First-principles data

Q: What does r2SCAN meta-GGA give for Ba3P2O2Se6 (P-3m1) (-1.5% biaxial strain in the (0001) plane)?
A: The cell parameter a is 7.167 angstrom, the unit-cell parameter c is 8.044 angstrom, the crystallographic density D_x is 4.547 g/cc, the average distance from each atom to its closest neighbor is 2.140 angstrom, the min. O–1NN distance is 1.516 angstrom and the first-shell O bond distance (max.) is 1.516 angstrom.

Q: What does HSE06 hybrid DFT give for SrAg2S2 (I41/amd) (+2% uniaxial strain along [110])?
A: The cell parameter a is 6.197 angstrom, the unit-cell parameter c is 12.77 angstrom, the crystallographic density D_x is 4.980 g/cc, the average distance from each atom to its closest neighbor is 2.503 angstrom, the min. S–1NN distance is 2.385 angstrom and the first-shell S bond distance (max.) is 2.385 angstrom.

Q: What does HSE06 hybrid DFT give for ordered CdS0.75Te0.25 (Cm)?
A: The cell parameter a is 15.81 angstrom, the unit-cell edge length b is 4.288 angstrom, the unit-cell parameter c is 7.407 angstrom, the crystallographic density D_x is 5.037 g/cc, the average distance from each atom to its closest neighbor is 2.588 angstrom and the angle β between the conventional lattice vectors a and c is 117.8 °.

Q: What does HSE06 hybrid DFT give for rhombohedral BiFeO3 (-1.5% [0001] uniaxial strain)?
A: The cell parameter a is 5.587 angstrom, the unit-cell parameter c is 13.77 angstrom, the crystallographic density D_x is 8.372 g/cc, the average distance from each atom to its closest neighbor is 2.006 angstrom, the min. Bi–1NN distance is 2.244 angstrom and the first-shell Bi bond distance (max.) is 2.530 angstrom.
When unstrained BiFeO3 (R3c) is measured, the density is 8.37 g/cm³. When unstrained BiFeO3 (rhombohedral perovskite, R3c) is measured, a = 5.581, c = 13.876 Å (powder, calcined at 800 C, multiphase sample, XRD Rietveld).

Task: estimate the r2SCAN meta-GGA result for Sn2Si3C4Ge (P3m1).
Answer: cell parameter a 3.419 angstrom, unit-cell parameter c 14.33 angstrom, crystallographic density D_x 5.065 g/cc, average distance from each atom to its closest neighbor 2.025 angstrom, min. Ge–1NN distance 2.261 angstrom and first-shell Ge bond distance (max.) 2.366 angstrom

Q: What does DFT (PBEsol) give for hcp Fe (P63/mmc)?
A: The cell parameter a is 2.429 angstrom, the unit-cell parameter c is 3.841 angstrom, the crystallographic density D_x is 9.450 g/cc, the average distance from each atom to its closest neighbor is 2.378 angstrom and the mean bond length at the Fe site for 12-fold coordination is 2.404 angstrom.
Experimentally, Fe (cubic) has a density of 7874 kg/m³, or 7.874 g/cm³ (298 K).

Q: What does r2SCAN meta-GGA give for ordered Hf0.25Ti0.75GaSb (I4mm)?
A: The cell parameter a is 5.352 angstrom, the unit-cell parameter c is 16.57 angstrom, the crystallographic density D_x is 7.611 g/cc and the average distance from each atom to its closest neighbor is 2.761 angstrom.

Task: estimate the r2SCAN meta-GGA result for α-SnS (biaxially strained by -0.75% in the (001) plane).
Answer: cell parameter a 11.26 angstrom, unit-cell edge length b 3.925 angstrom, unit-cell parameter c 4.597 angstrom, crystallographic density D_x 4.928 g/cc, average distance from each atom to its closest neighbor 2.635 angstrom and min. Sn–1NN distance 2.635 angstrom
As measured, SnS (Pnma) has a = 11.201, b = 3.988, c = 4.332 Å (powder XRD, on the paper's own axes). As measured, unstrained SnS (orthorhombic, Pnma) has a density of 5.08 g/cm³.

Q: What does DFT (PBEsol) give for Ni5Si (C2/m)?
A: The cell parameter a is 7.651 angstrom, the unit-cell edge length b is 3.491 angstrom, the unit-cell parameter c is 4.882 angstrom, the crystallographic density D_x is 8.593 g/cc, the average distance from each atom to its closest neighbor is 2.420 angstrom and the mean bond length at the Si site for 12-fold coordination is 2.442 angstrom.

Q: What does HSE06 hybrid DFT give for Cs2PbF2Cl2 (I4/mmm)?
A: The cell parameter a is 4.926 angstrom, the unit-cell parameter c is 17.68 angstrom, the crystallographic density D_x is 4.503 g/cc and the average distance from each atom to its closest neighbor is 2.868 angstrom.

Task: estimate the r2SCAN meta-GGA result for BaLaPd2P2 (P-3m1) (under an applied pressure of 1.5 GPa).
Answer: cell parameter a 4.227 angstrom, unit-cell parameter c 8.680 angstrom, crystallographic density D_x 6.811 g/cc, average distance from each atom to its closest neighbor 2.709 angstrom, min. Ba–1NN distance 3.351 angstrom and first-shell Ba bond distance (max.) 3.400 angstrom

Q: What does r2SCAN meta-GGA give for ordered Hg0.75Zn0.25Se (R3m) (biaxially strained by -1% in the (11-20) plane)?
A: The cell parameter a is 4.249 angstrom, the unit-cell parameter c is 41.79 angstrom, the crystallographic density D_x is 7.419 g/cc, the average distance from each atom to its closest neighbor is 2.577 angstrom, the min. Hg–1NN distance is 2.638 angstrom and the first-shell Hg bond distance (max.) is 2.656 angstrom.